MgTeO4 [Pnc2] / hybrid DFT (HSE06) / theoretical bandgap: 3.38 eV
B1 Cu1 S1 Se1 [Pna21] / hybrid DFT (HSE06) / theoretical bandgap: 2.78 eV
Al4 Re5 Si6 [I4] / DFT (r2SCAN) / theoretical bandgap: 0.00 eV
NaMgH3 (sodium magnesium hydride) [R-3] / hybrid DFT (HSE06) / theoretical bandgap: 4.91 eV
Cs2SnCl4 [Fmm2] / hybrid DFT (HSE06) / theoretical bandgap: 2.45 eV
Ba1 I4 Sn1 [C2/m] / HSE06+D3 / theoretical bandgap: 2.65 eV
Nd1 P2 Ru2 [I4/mmm] / DFT (r2SCAN) (remark: 4f levels left out) / theoretical bandgap: 0.00 eV
Cu3Mg2TaO6 [C2/m] / hybrid DFT (HSE06) / theoretical bandgap: 3.06 eV
kesterite-type copper zinc germanium sulfide / HSE06+D3 / theoretical bandgap: 2.16 eV; vs experiment: band gap = 2.25 eV (single crystal, spectroscopic ellipsometry at room temperature)
Ca(OH)Cl (calcium hydroxychloride) [P63mc] / r2SCAN+rVV10 / theoretical bandgap: 6.11 eV
Cs3NaMo2O8 [P-3m1] / DFT (r2SCAN) / theoretical bandgap: 4.99 eV
Au2 Ba1 Te2 [P-3m1] / hybrid DFT (HSE06) / theoretical bandgap: 0.00 eV
Ge1 Pt2 [Pnma] / DFT (r2SCAN) / theoretical bandgap: 0.00 eV
AgCuS (silver copper sulfide) [Cmcm] / hybrid DFT (HSE06) / theoretical bandgap: 1.04 eV; vs experiment: AgCuS (room-temperature orthorhombic (beta), Cmc21): band gap = 0.9 eV (optical diffuse reflectance)
N2 Pa1 [Fm-3m] / hybrid DFT (HSE06) / theoretical bandgap: 0.00 eV
Ca1 Rh2 Sb1 [Fm-3m] / DFT (r2SCAN) / theoretical bandgap: 0.00 eV